ordered SrTe0.25Se0.75 (P4/mmm)
functional: r2SCAN
mean atomic volume: 32.7 Å3/atom

Ti4SiC3 (Pm-3m)
functional: r2SCAN
mean atomic volume: 11.7 Å3/atom

MgY2SiO6 (I4/m)
functional: PBEsol
m_e*: 0.66 m_0

VRu2Zn intermetallic (P4/mmm)
functional: vdW-DF3-opt2
elastic tensor component C13: 185.2 GPa
elastic tensor component C33: 284.6 GPa
elastic tensor component C44: 93.06 GPa
Poisson's ratio from the Hill-averaged bulk and shear moduli: 0.328
longitudinal acoustic velocity (polycrystalline average): 5.954 km s⁻¹
polycrystalline shear wave velocity: 3.013 km s⁻¹

ordered Mg0.25Cd0.75S (P-4m2)
functional: PBEsol
mean atomic volume: 24.2 Å3/atom

Al5N2P3 (R3m)
functional: evGW@r2SCAN
calculated E_g: 1.17 eV

Mg4CuAl intermetallic (I422)
functional: HSE06
remark: without LO-TO splitting
highest phonon wavenumber at q = 0 (without LO–TO splitting): 312 cm-1

Ag2ZnSiS3Se (Cm)
functional: LDA
mean atomic volume: 20.3 Å3/atom

BiSbO4 (bismuth antimonate) (Cmc2_1)
functional: r2SCAN
remark: without LO-TO splitting
highest phonon wavenumber at q = 0 (without LO–TO splitting): 809 cm-1
experiment: BiSbO4 (C2/c): highest zone-centre phonon = 783 cm⁻¹ (powder, Raman)

Ti2Ru4RhAl3 intermetallic (P4mm)
functional: PBEsol
ΔE_f: -0.79 eV per atom

Be2Cd2SeTe3 (Amm2)
functional: PET-MAD-S 1.6 (machine-learned potential)
wavenumber of the lowest-lying optical phonon at the Brillouin zone centre (negative if imaginary): 38.06 cm-1

Rb3BAs2 (C2/c), applied [001]–[010] shear of +5.4%
functional: r2SCAN
total (electronic + ionic) dielectric constant: 8.4

SrZnPtO4 (P2/m)
functional: MACE-MPA-0 (machine-learned potential)
polycrystalline shear wave velocity: 2.357 km s⁻¹
Debye temperature from elastic wave velocities: 325.3 K

silver yttrium gallium selenide (Ag2YGaSe4) (I-4)
functional: PBEsol
compression modulus: 55 GPa

nickel manganese chromium selenide (NiMnCr4Se8) (F-43m)
functional: PBEsol
remark: doubtful
wavenumber of the lowest-lying optical phonon at the Brillouin zone centre (negative if imaginary): 81.80 cm-1

ZrGaTl2 (I4/mmm)
functional: HSE06
wavenumber of the lowest-lying optical phonon at the Brillouin zone centre (negative if imaginary): 48.47 cm-1

Rb2TaSI5 (I4mm)
functional: OFR2
remark: doubtful
m_e*: 0.83 m_0

titanium tin sulfide (TiSnS4) (P3m1), (0001) in-plane biaxial strain of -3%
functional: LDA
mean atomic volume: 19.2 Å3/atom

Ga4CO4 (I-4), +1.5% uniaxial strain along [110]
functional: PET-MAD-S 1.6 (machine-learned potential)
mean atomic volume: 13.0 Å3/atom

cadmium mercury zinc telluride (CdHg2ZnTe4) (P-4m2), biaxially strained by +2% in the (110) plane, cell otherwise fixed
functional: PET-OMat-S (machine-learned potential)
remark: without LO-TO splitting
highest phonon wavenumber at q = 0 (without LO–TO splitting): 156 cm-1

palladium platinum silicide (PdPtSi) (F-43m)
functional: HSE06
calculated E_g: 0.00 eV

VPd2Al (Fm-3m)
functional: HSE06
remark: not the ground state
average DOS within approximately ±0.2 eV of the Fermi level: 0.475 states/eV per atom
near-E_F spin polarization: 19.23 %
elastic tensor component C11: 144.4 GPa
elastic tensor component C12: 156.8 GPa
elastic tensor component C44: 79.77 GPa
largest single-site spin moment (m_max): 2.224 μB

HfTiZn intermetallic (P4/nmm)
functional: MS-PBEl
ΔE_f: 0.00 eV per atom

Mg3Hf5ZrIn3 intermetallic (P-1)
functional: r2SCAN
mean atomic volume: 21.3 Å3/atom

MnB4 (manganese tetraboride) (Pnnm)
functional: r2SCAN
average DOS within approximately ±0.2 eV of the Fermi level: 0.106 states/eV per atom
near-E_F spin polarization: -22.36 %
largest single-site spin moment (m_max): 0.692 μB

WRu4Al3 intermetallic (I4/mmm), uniaxially strained by -2.25% along [100]
functional: WC
calculated E_g: 0.00 eV

Si (silicon) (C2/m)
functional: LDA
mean atomic volume: 20.3 Å3/atom
experiment: Si (Fd-3m): volume = 20.02 Å³/atom (298 K, diffraction)

K2CaSnO4 (P2/m)
functional: optB88-vdW
calculated E_g: 1.95 eV

calcium ruthenium nickel silicide (CaRuNiSi2) (I-4m2)
functional: HSE06
ΔE_f: -0.75 eV per atom

Y3ScC2S2 (P3m1)
functional: PET-OMat-S (machine-learned potential)
G_VRH: 72.63 GPa
isotropic Young's modulus in the Voigt–Reuss–Hill (VRH) scheme: 178.0 GPa
elastic tensor component C11: 202.2 GPa
elastic tensor component C12: 60.66 GPa
elastic tensor component C13: 55.08 GPa
elastic tensor component C33: 227.6 GPa

GeSi2 (P-3m1)
functional: r2SCAN
calculated E_g: 0.74 eV

CsAuSe2O8 (P-1)
functional: MACE-MPA-0+D3(BJ) (machine-learned potential)
compression modulus: 18 GPa